DFT results

Calculations on Bi2GeO5 in No. 36 with G0W0@r2SCAN yield a calculated band gap by G0W0 of 4.15 eV. When Bi2GeO5 (orthorhombic, Cmc21) is measured, the optical gap is 3.35 eV (powder, nanostructure, from absorption edge near 370 nm, nanosheet microflowers, UV-vis diffuse reflectance).
Calculations on Ca3Ti2O7 in I4/mmm with G0W0@r2SCAN yield a calculated band gap by G0W0 of 3.91 eV. As measured, Ca3Ti2O7 (Cmc21) has a band gap of 3.94 eV (single crystal, 300 K, optical absorption).
Calculations on Bi6TeO12 in R-3 with G0W0@r2SCAN yield a calculated band gap by G0W0 of 3.82 eV.
Calculations on chalcopyrite CdSiAs2 in I-42d with G0W0@r2SCAN yield a calculated band gap by G0W0 of 1.37 eV. When CdSiAs2 (I-42d) is measured, the band gap is 1.6 eV (chalcopyrite, 298 K).
Calculations on rock-salt BaTe in Fm-3m with G0W0@r2SCAN yield a calculated band gap by G0W0 of 3.03 eV.
Calculations on CsSbCl4 in P2/c with G0W0@r2SCAN yield a calculated band gap by G0W0 of 5.50 eV.
With G0W0@r2SCAN, we obtain for In3AsO7 in No. 63 a calculated band gap by G0W0 of 2.90 eV.
With G0W0@r2SCAN, we obtain for SbS2 in No. 12 (atoms: as cut) a calculated band gap by G0W0 of 1.64 eV.
Calculations on Ba3CaTi4O12 in No. 107 with G0W0@r2SCAN yield a calculated band gap by G0W0 of 3.72 eV.
With G0W0@r2SCAN, we obtain for Mg2InTaO6 in No. 146 a calculated band gap by G0W0 of 6.30 eV.
Calculations on LiAlSe2 in No. 33 with G0W0@r2SCAN yield a calculated band gap by G0W0 of 5.06 eV. Experimentally, it has a band gap of 3.6 eV (powder, optical band gap).
Calculations on Ga4SiC4 in P63mc with G0W0@r2SCAN yield a calculated band gap by G0W0 of 1.64 eV.
Calculations on LaAsO3 in No. 11 with G0W0@r2SCAN yield a calculated band gap by G0W0 of 4.88 eV.
With G0W0@r2SCAN, we obtain for CdSiN2 in No. 33 a calculated band gap by G0W0 of 3.02 eV.
With G0W0@r2SCAN, we obtain for delta′-SrSiO3 a calculated band gap by G0W0 of 7.92 eV.
With G0W0@r2SCAN, we obtain for CdAs2O6 in P-31m a calculated band gap by G0W0 of 4.92 eV.